{"compound": "tetragonal ordered In0.2Al0.8N", "space_group": "I-4", "method": "HISS", "theoretical band gap [eV]": 5.0, "lab value": "In0.2Al0.8N (alloy, P63mc): band gap = 4.44 eV (film, in the basal plane, 300 K, spectroscopic ellipsometry)"}
{"compound": "TiAl3-type Pd3In", "space_group": "I4/mmm", "system": "Au substituting for In, 1 in 8", "method": "r2SCAN+SOC", "DOS within ~0.4 eV of E_F [states/eV per atom]": 0.641}
{"compound": "monoclinic K2H2FeOF5", "space_group": "C2/c", "system": "substitutional cesium on the potassium site, site fraction 1/8", "method": "DFT (r2SCAN)", "a-axis length [angstrom]": 9.797, "cell parameter along the b axis [angstrom]": 7.864, "c lattice constant [angstrom]": 7.980, "average distance from the impurity site to the 7 nearest atoms [angstrom]": 2.961, "atomic volume change ΔΩ/Ω_0 [%]": 2.674}
{"compound": "monoclinic Y6Sb5Se", "space_group": "C2/m", "system": "(010) face, 12.8 Å thick film", "method": "DFT (PBEsol)", "workfunction [eV]": 4.0}
{"compound": "palmierite-type Ba3Nb2O8", "space_group": "R-3m", "system": "substitutional tantalum on the niobium site, site fraction 1/4", "method": "DFT (PBEsol)", "ΔE_sub [eV]": -0.4}
{"compound": "monoclinic disilicon carbide", "space_group": "Cm", "method": "hybrid DFT (HSE06)", "DOS within ~0.4 eV of E_F [states/eV per atom]": 0.092}
{"compound": "monoclinic V3WCr", "space_group": "C2/m", "method": "PET-OMat-S (machine-learned potential)", "remark": "without LO-TO splitting", "maximum zone-center phonon frequency (no LO-TO splitting) [cm⁻¹]": 289}
{"compound": "rhombohedral Mg4ZrNb3N8", "space_group": "R-3m", "system": "substitutional tungsten on the niobium site, site fraction 1/6", "method": "hybrid DFT (HSE06)", "ΔE_sub [eV]": 2.2}
{"compound": "monoclinic K2Hg2SO3Cl4", "space_group": "P2_1/m", "system": "substitutional indium on the mercury site (next to 2 Cl), site fraction 1/4", "method": "TM", "remark": "doubtful: it includes the strain energy of another functional's geometry", "ΔE_sub [eV]": -0.4}
{"compound": "monoclinic Sr2CuP2O8", "space_group": "C2/m", "system": "substitutional silicon on the phosphorus site, site fraction 1/4", "method": "DFT (PBEsol)", "remark": "not the ground state", "theoretical widest band gap in the vicinity of the Fermi level [eV]": 3.007, "theoretical HOMO-LUMO gap [eV]": 0.000}
{"compound": "trigonal In2Te", "space_group": "P-3m1", "method": "r2SCAN+SOC", "volume per atom [Å3/atom]": 31}
{"compound": "trigonal SnGe2SSe2", "space_group": "P3m1", "system": "neutral tin-on-sulfur antisite (next to 3 Ge and 3 Sn), 36 atoms per supercell, pure elements as reference", "method": "MACE-MPA-0 (machine-learned potential)", "defect formation energy [eV]": 1.4}